Simulation summary

Within PBE+D3(BJ), SnTeSe (C2/m) is found to have an average volume per atom of 27.5 Å³/atom.
In2Al2P2BiSb (Pm) (3 + 3 superlattice) was studied in DFT-PBE, where its average volume per atom equals 28.6 Å³/atom.
Within GFN1-xTB (tight binding), NbMoSe2S2 (P3m1) (4 + 4 superlattice) is found to have an average volume per atom of 17.7 Å³/atom.
ordered Ba0.5Sr0.5TiO3 (R-3m) (2 + 2 superlattice) was studied in PET-OMAD-S (machine-learned potential), where its average volume per atom equals 12.2 Å³/atom.
TiWO4 (P-421m) (2 + 2 superlattice) was studied in SevenNet-0 (machine-learned potential) (remark: doubtful: it relaxed to a cell whose proportions differ from the given one's by over 8%), where its average volume per atom equals 11.6 Å³/atom.
α-elemental magnesium was studied in PET-OMAD-S (machine-learned potential), where its average volume per atom equals 22.4 Å³/atom. In experiments on it, the volume is 23.24 Å³/atom (diffraction).
ordered PbSe0.5S0.5 (P4/mmm) (1 + 1 superlattice) was studied in DFT-PBE, where its average volume per atom equals 28.6 Å³/atom.
Ta (Im-3m) was studied in DFT-r2SCAN, where its average volume per atom equals 18.2 Å³/atom. Experimentally, it has a volume of 18.01 Å³/atom (diffraction).
Within DFT-PBEsol, cubic caesium tin chloride (Pm-3m) is found to have an average volume per atom of 33.4 Å³/atom. Measurements on CsSnCl3 (Pm-3m) find a volume of 33.35 Å³/atom (diffraction).
ordered HfW0.5Mo0.5Si2 (Pmm2) was studied in DFT-PBE, where its average volume per atom equals 16.2 Å³/atom.
Within DFT-PBEsol, Ag2InSn (P2/c) (4 + 4 superlattice) is found to have an average volume per atom of 20.6 Å³/atom.
Within DFT-PBEsol, Ti2HfSiS8 (Pmmm) (1 + 1 superlattice) is found to have an average volume per atom of 19.3 Å³/atom.
Within MACE-MPA-0 (machine-learned potential), Mn3Fe3SnGe (P-6m2) (1 + 1 superlattice) is found to have an average volume per atom of 13.0 Å³/atom.
Within DFT-PBE, PdPtCd4Zn2 (Pmm2) (2 + 2 superlattice) is found to have an average volume per atom of 17.9 Å³/atom.
Ni2SeS (P-3m1) (4 + 4 superlattice) was studied in PET-OMat-S (machine-learned potential), where its average volume per atom equals 14.4 Å³/atom.
Within DFT (LDA), BaSrZnMoO6 (F-43m) (1 + 1 superlattice) is found to have an average volume per atom of 12.4 Å³/atom.
Pb3CdSe2S2 (R3m) (2 + 2 superlattice) was studied in PET-OMat-S (machine-learned potential), where its average volume per atom equals 26.8 Å³/atom.
In2GaAlSb2As2 (Pm) (1 + 1 superlattice) was studied in DFT-PBE, where its average volume per atom equals 29.8 Å³/atom.
TaNbCS (Imm2) was studied in DFT-PBEsol, where its average volume per atom equals 13.2 Å³/atom.
SrCaN (P2/c) (2 + 2 superlattice) was studied in DFT-PBEsol, where its average volume per atom equals 26.0 Å³/atom.
ordered GaSb0.5As0.5 (Pmm2) (3 + 3 superlattice) was studied in PET-OMAD-S (machine-learned potential), where its average volume per atom equals 25.5 Å³/atom.
ordered ZnSe0.5Te0.5 (Pmn21) was studied in optB88-vdW, where its average volume per atom equals 27.2 Å³/atom.
ordered Cd0.5Hg0.5S (P3m1) (1 + 1 superlattice) was studied in DFT-PBE, where its average volume per atom equals 26.5 Å³/atom.
WRe3 (P-6m2) was studied in DFT-PBEsol, where its average volume per atom equals 14.9 Å³/atom.
Within DFT-PBE, cubic strontium dichloride is found to have an average volume per atom of 29.0 Å³/atom. In the lab, it shows a volume of 28.23 Å³/atom (diffraction).
Within Stillinger-Weber (force field), ordered Zn0.25Cd0.25Hg0.5S (Pm) (2 + 2 superlattice) is found to have an average volume per atom of 23.6 Å³/atom.
LaYRh2As2 (Pmm2) (2 + 2 superlattice) was studied in DFT-r2SCAN, where its average volume per atom equals 21.0 Å³/atom.
Within DFT-PBEsol, Mo2Ni2Cu2AlIr (Pmmm) (2 + 2 superlattice) is found to have an average volume per atom of 12.8 Å³/atom.
ordered YNbN2Se0.5S0.5 (P3m1) (2 + 2 superlattice) was studied in DFT-PBEsol, where its average volume per atom equals 14.9 Å³/atom.
Within CHGNet 0.3.0 (machine-learned potential), SnGeSeS (Pm) (3 + 3 superlattice) (remark: doubtful: it relaxed to a cell whose proportions differ from the given one's by over 8%) is found to have an average volume per atom of 25.1 Å³/atom.
Within PET-OMat-S (machine-learned potential), Ge (germanium) is found to have an average volume per atom of 24.0 Å³/atom. In the lab, it shows a volume of 22.64 Å³/atom (298 K, diffraction).
Within SevenNet-l3i5 (machine-learned potential), ordered Mg0.5Zn0.5O (P4/mmm) is found to have an average volume per atom of 9.9 Å³/atom.